Computed values

Task: estimate the hybrid DFT (HSE06) result for Cr2Rb2O7 in C2/c, no. 15.
Answer: calculated electronic band gap 4.3 eV

Task: estimate the hybrid DFT (HSE06) result for ordered In0.75Ga0.25N in P6_3mc, no. 186.
Answer: calculated electronic band gap 1.1 eV

Q: What does hybrid DFT (HSE06) give for Ta4RuIn3Bi8O27F in P1, no. 1?
A: The calculated electronic band gap is 1.6 eV.

Q: What does hybrid DFT (HSE06) give for SnSe2 in R-3m, no. 166?
A: The calculated electronic band gap is 1.0 eV.
As measured, SnSe2 (P-3m1) has a band gap of 1.2 eV (300 K, optical absorption).

Task: estimate the hybrid DFT (HSE06) result for AcRbTe2 in R-3m, no. 166.
Answer: calculated electronic band gap 2.6 eV

Task: estimate the hybrid DFT (HSE06) result for SnTi7O16 in P2_1/m, no. 11.
Answer: calculated electronic band gap 3.8 eV

Task: estimate the DFT (r2SCAN) result for ε1-Cu3Ge in Pmmn, no. 59.
Answer: calculated electronic band gap 0.0 eV

Q: What does hybrid DFT (HSE06) give for BaAc2Al2TiO9 in P3m1?
A: The calculated electronic band gap is 4.6 eV.

Q: What does hybrid DFT (HSE06) give for Mg9Sb2AsN3 in P-3m1, no. 164?
A: The calculated electronic band gap is 1.7 eV.

Q: What does r2SCAN+rVV10 give for Bi2SrO4 in P2_1/m, no. 11?
A: The calculated electronic band gap is 1.7 eV.

Q: What does hybrid DFT (HSE06) give for Si2TeO7 in Pa-3, no. 205?
A: The calculated electronic band gap is 4.9 eV.

Task: estimate the hybrid DFT (HSE06) result for PbCe2ThGe4O16 in C2.
Answer: calculated electronic band gap 2.4 eV

Q: What does evGW0 give for ordered Ga0.25Al0.75P in P3m1, no. 156?
A: The calculated electronic band gap is 2.8 eV.

Q: What does GW (G₀W₀@r2SCAN) give for ordered Rb0.5K0.5F in P6_3/mmc, no. 194 (start: r²SCAN)?
A: The calculated electronic band gap is 10.1 eV.

Task: estimate the hybrid DFT (HSE06) result for BeTiAs2O8 in I-4, no. 82.
Answer: calculated electronic band gap 5.3 eV

Task: estimate the HSEsol result for TaAl6CuBa16Sb8S40 in Cm, no. 8.
Answer: calculated electronic band gap 1.7 eV